When Ba9Ga4 [I4/m] is calculated with MACE-MPA-0 (machine-learned potential), the E$_f$ is -0.22 eV per atom.
When HfZr4Zn [P4/mmm] is calculated with SOGGA (remark: doubtful: it includes the strain energy of another functional's geometry), the E$_f$ is -0.05 eV per atom.
We ran r²SCAN on La2Pd7PtAl6 [Pm] and found that its E$_f$ is -0.94 eV per atom.
When Cs$_4$H$_3$Br [Pmmm] is calculated with rMS-RPBEl (remark: doubtful: it includes the strain energy of another functional's geometry), the E$_f$ is -0.54 eV per atom.
When CsGaP [Immm] is calculated with LDA (remark: doubtful: it includes the strain energy of another functional's geometry), the E$_f$ is -0.37 eV per atom.
When zirconium ditelluride (ZrTe$_2$) [C2/m] is calculated with PET-OMAD-S (machine-learned potential), the E$_f$ is -0.89 eV per atom. Experimentally, ZrTe2 (P-3m1) has a formation enthalpy of -294.1 kJ/mol, or -1.016 eV/atom (powder, 298.15 K, fluorine combustion calorimetry).
When Ta4Ga2C [Pbam] is calculated with PBEsol, the E$_f$ is -0.37 eV per atom.
We ran r²SCAN on YTiGe [I4/mmm] and found that its E$_f$ is -0.83 eV per atom.
We ran PBEsol on In$_2$Ag$_2$Au$_2$BiSb [Amm2] and found that its E$_f$ is -0.05 eV per atom.
When KAlS$_2$ [C2/c] is calculated with MS-PBEl (remark: doubtful: it includes the strain energy of another functional's geometry), the E$_f$ is -1.36 eV per atom.
We ran WC on Hf$_4$ZrSnN$_8$ [Amm2] (remark: doubtful: it includes the strain energy of another functional's geometry) and found that its E$_f$ is -1.35 eV per atom.
We ran MACE-MPA-0 (machine-learned potential) on Cs3ReO4 [Imm2] and found that its E$_f$ is -1.74 eV per atom.
When Na$_3$InSb$_2$ [P2$_1$/c] is calculated with LDA (remark: doubtful: it includes the strain energy of another functional's geometry), the E$_f$ is -0.38 eV per atom.
We ran r²SCAN on CaAuInGa [C2/m] (remark: doubtful: it includes the strain energy of another functional's geometry) and found that its E$_f$ is -0.63 eV per atom.
We ran MACE-MPA-0 (machine-learned potential) on LaRuCoB$_2$ [I$\bar{4}$m2] and found that its E$_f$ is -0.49 eV per atom.
When CsAgTeS$_3$ [P2$_1$/c] is calculated with HSE06 (remark: doubtful: it includes the strain energy of another functional's geometry), the E$_f$ is -0.50 eV per atom.
We ran PBEsol on K$_4$InBr$_4$Cl [I4/m] and found that its E$_f$ is -1.64 eV per atom.
We ran rev-vdW-DF2 on ordered In$_{0.5}$Ga$_{1.5}$Te$_5$ [Cm] and found that its E$_f$ is -0.20 eV per atom.
We ran WC on ReGaSi [P4/nmm] (remark: doubtful: it includes the strain energy of another functional's geometry) and found that its E$_f$ is -0.34 eV per atom.
When TiSn$_3$S$_5$Se$_3$ [Pm] is calculated with rVV10, the E$_f$ is -0.61 eV per atom.
When Sc$_2$CuAuGa$_2$ [Pmc2$_1$] is calculated with r²SCAN, the E$_f$ is -0.69 eV per atom.
When Zn$_2$NI [Pnma] is calculated with r2SCAN+D3(BJ)-ATM, the E$_f$ is -0.43 eV per atom.
When BSi$_2$P [I$\bar{4}$2d] is calculated with r2SCAN+D3(BJ), the E$_f$ is -0.21 eV per atom.
We ran RPA@r2SCAN on ZrAlNb$_2$C$_3$ [Cm] and found that its E$_f$ is -0.41 eV per atom.